At the LDA level, a sheet of SnPb3S2Se2 (remark: doubtful) shows an IP of 4.35 eV.

According to PBE0@PBE, the (0001) face of beta-Ge3N4 (7.8 Å film) has an IP of 7.18 eV.

According to HSE06@PBE, a sheet of PbSnO2 (space group P4mm) (2 layers) (remark: doubtful) has an IP of 3.67 eV.

At the PBEsol level, the (11-20) face of 3R-InAgO2 (9.8 Å film) shows an IP of 5.11 eV.

At the PBE level, the (0001) face of scandium oxide Sc2O3 (space group R-3c) (7.2 Å film) shows an IP of 8.26 eV.

According to HSE06, the (11-20) face of B2NP (space group R3m) (7.2 Å film) has an IP of 5.46 eV.

At the LDA level, the (11-20) face of wurtzite ZnTe (10.7 Å film) shows an IP of 5.48 eV. In experiments on ZnTe (phase not stated), the ionisation energy is 5.76 eV (photothreshold).

According to r²SCAN+D3(BJ), phosphorus incorporated on the sulfur sublattice in a sheet of In6TeSe3S2 (1 in 6) (remark: doubtful) has an IP of 6.11 eV.

According to PBEsol, the (110) face of zinc-blende GaN (6.4 Å film) has an IP of 5.86 eV. In the lab, GaN (P63mc) shows an ionisation energy of 7.5 eV (p-type; sum of electron affinity and band gap).

At the LDA level, the (110) face of AlNaAsI (space group Fmmm) (11.7 Å film) shows an IP of 4.41 eV.

At the RPBE level, the (010) surface of InGaAlAs3 (space group Imm2) (10.4 Å film) shows an IP of 4.89 eV.

At the PBE+D3(BJ) level, a sheet of HfSSe (space group P2/m) (1 layer) shows an IP of 5.71 eV.

According to LDA, a sheet of Sb2Se3 (space group Pnma) (2 layers) has an IP of 5.20 eV. In the lab, Sb2Se3 (orthorhombic, Pbnm setting, Pnma) shows an ionisation energy of 5.13 eV ((100) face, XPS valence band edge and secondary electron cut-off).

According to LDA, a sheet of Sb2Te3 (space group R-3m) (3 layers) has an IP of 4.85 eV.

At the LDA level, a sheet of ZrSeS shows an IP of 6.06 eV.

At the PBE level, the (100) face of ordered Sn0.5Ge0.5O2 (space group P-421m) (9.2 Å film) shows an IP of 7.95 eV.

At the PBEsol level, the (11-20) face of cesium chromium sulfide CsCrS2 (space group R-3m) (7.3 Å film) shows an IP of 2.70 eV.

At the HSE06@PBE level, the (001) face of magnesium zinc oxide Mg2ZnO3 (space group Immm) (13.6 Å film) shows an IP of 5.79 eV.

According to HSE06@PBE, the (10-10) surface of InAlO3 (space group P63/mmc) (5.6 Å film) has an IP of 7.29 eV.

At the HSEsol level, the (11-20) face of TiSiC2 (space group P3m1) (6.5 Å film) shows an IP of 4.72 eV.

According to PBEsol, the (10-10) face of Ti2NCl (space group P-3m1) (5.3 Å film) has an IP of 3.38 eV.

At the PBEsol level, the (010) face of ordered NbAs0.5P0.5 (space group Pc) (14.5 Å film) shows an IP of 4.04 eV.

According to PW91, the (001) face of low cristobalite (SiO2) (8.8 Å film) has an IP of 8.14 eV. Experiment gives SiO2 (amorphous) an ionisation energy of 9.4 eV.

According to PBE0@PBE, the (11-20) surface of MgCdZnTe3 (space group P3m1) (9.1 Å film) has an IP of 6.35 eV.

According to r2SCAN, the (110) face of PtCs2H3F3 (space group Fmm2) (12.4 Å film) has an IP of 5.75 eV.

At the r2SCAN level, the (11-20) face of ordered In0.25Ga0.75P (space group P3m1) (5.9 Å film) shows an IP of 5.81 eV.

According to PBE, the (11-20) face of CaHCl (space group P63/mmc) (7.7 Å film) has an IP of 5.05 eV.

At the PBEsol level, the (100) face of t-ZrO2 (3.6 Å film) shows an IP of 6.29 eV.

At the LDA level, a sheet of BiSbSe2Te (space group R3m) (2 layers) (remark: doubtful) shows an IP of 5.79 eV.

According to HSE06@PBE, a sheet of ordered GaTe0.5Se0.5 (space group P-3m1) (2 layers) has an IP of 5.33 eV.

At the RPBE level, the (0001) face of ordered Si0.5Sn0.5 (space group P-6m2) (14.1 Å film, hydrogen-capped) shows an IP of 4.26 eV.

According to PBE, the (110) face of fluorite-type BaCl2 (10.3 Å film) has an IP of 6.23 eV.